Task: estimate the DFT-PBEsol result for NiRhCaSi2 (100) in No. 119 (5.9 Å slab).
Answer: WF 4.09 eV

Q: What does DFT-PBEsol give for a Va_Rh× center (next to 10 Pt and 2 Rh) in Pt5Rh3 in No. 139 (Rh-rich case, periodic cell with 32 atoms)?
A: The formation energy is 1.07 eV.

Q: What does DFT-r2SCAN give for zinc telluride (10-10) in No. 186 (3.7 Å slab)?
A: The mean distance to the closest neighbouring atom is 2.569 Å, the z_max − z_min of the slab's atomic positions is 2.492 Å and the closest atom–atom distance is 2.567 Å.

As measured, BaVS3 (C2221) has a = 6.757, b = 11.487, c = 5.599 Å (diffraction, on the paper's own axes). As measured, BaVS3 (hexagonal, P63/mmc) has a density of 4.28 g/cm³ (X-ray diffraction).
Q: What does DFT-r2SCAN give for barium vanadium trisulfide in No. 20?
A: The lattice parameter along the a axis is 6.691 Å, the unit-cell parameter b is 11.78 Å, the lattice parameter c is 5.675 Å, the mass per unit volume is 4.226 g/cm^3, the mean distance to the closest neighbouring atom is 2.493 Å and the closest atom–atom distance is 2.242 Å.

Q: What does DFT-HSE06 give for a Va_C× center (next to 1 Si) in GeSiCSn in No. 6 (32-atom supercell)?
A: The DOS near EF (about ±0.4 eV) is 0.125 states/eV per atom.

Q: What does DFT-r2SCAN give for the (110) surface of Mg2Sc3Ni2 in Cmmm (3.6 Å film)?
A: The calculated band gap is 0.00 eV.

Q: What does DFT (LDA) give for AlAg4 (110) in No. 87 (9.0 Å slab)?
A: The WF is 4.49 eV.

Task: estimate the DFT-HSE06 result for ZnPt3Sb2 in No. 63.
Answer: E_f -0.58 eV/atom

Q: What does GAM give for a Zr_Nb center (14-fold site) in MoW7Nb2Ta2 in No. 156 (sublattice concentration 1/6)?
A: The DOS near EF (about ±0.4 eV) is 0.573 states/eV per atom.

Task: estimate the PET-OMat-S (machine-learned potential) result for AlFe2 in No. 141 (remark: doubtful: the cell is unstable against strain in DFT).
Answer: C44 103.6 GPa and VRH Poisson's ratio 0.367

Q: What does DFT-HSE06 give for a Hg_Zn center in wurtzite-derived Zn2PN3 (x_Hg = 25%)?
A: The lattice parameter along the a axis is 9.542 Å, the unit-cell parameter b is 5.595 Å, the lattice parameter c is 5.005 Å, the average of the 4 shortest interatomic distances from the doping site is 2.282 Å and the change in cell volume per atom is 6.233 %.

Q: What does rVV10 give for TaGaOCl4 in C2?
A: The E_f is -1.71 eV/atom.

Q: What does r²SCAN+SOC give for a neutral C-on-Se antisite in Y8CTe4Se3 in R-3m (32-atom cell, from the pure elements) (remark: doubtful: it includes the strain energy of another functional's geometry)?
A: The formation energy is 2.57 eV.

Task: estimate the DFT-r2SCAN result for AgZr4 (110) in No. 87 (10.0 Å slab).
Answer: WF 3.32 eV

Q: What does PET-OMat-S (machine-learned potential) give for Bi3Sn4In4Sb in No. 215?
A: The transverse sound velocity vt of the polycrystalline aggregate is 1.160 km s⁻¹ and the θD from the mean sound velocity is 119.7 K.

Task: estimate the DFT-r2SCAN result for Co2Cu4Ba4O4SeS3 in No. 38.
Answer: largest atomic spin magnetic moment 2.449 Bohr magnetons

Task: estimate the DFT-HSE06 result for GaZr3O (100) in No. 63 (5.2 Å slab).
Answer: WF 3.29 eV

Q: What does r²SCAN+rVV10+SOC give for Si substituting for Ga in In2GaSe3 in C2/m (1 in 6) (remark: doubtful: it includes the strain energy of another functional's geometry)?
A: The substitution energy E_sub is 1.83 eV.

Task: estimate the r²SCAN+D3(BJ) result for a freestanding sheet of In4Se3S in No. 6 (1L nanosheet).
Answer: calculated band gap 2.08 eV

Q: What does DFT-r2SCAN give for Cd2MgS2Te (11-20) in No. 156 (6.4 Å slab)?
A: The surface energy σ is 0.39 J/m^2.

Task: estimate the r²SCAN+D3(BJ) result for SnCu8 (001) in No. 139 (3.7 Å slab).
Answer: DOS near EF (about ±0.2 eV) 0.348 states/eV per atom

Task: estimate the MACE-MPA-0 (machine-learned potential) result for Nb substituting for Si (site 2 of 5) in 15R-SiC in R3m (1 in 20).
Answer: substitution energy E_sub 2.83 eV

Task: estimate the BLYP result for the (001) surface of lacunar spinel V4GeSe8 in F-43m (15.1 Å film).
Answer: magnetic moment per atom 0.33 μB per atom

Task: estimate the r²SCAN+SOC result for Zr4ScN4 (001) in No. 87 (9.1 Å slab).
Answer: DOS near EF (about ±0.2 eV) 0.456 states/eV per atom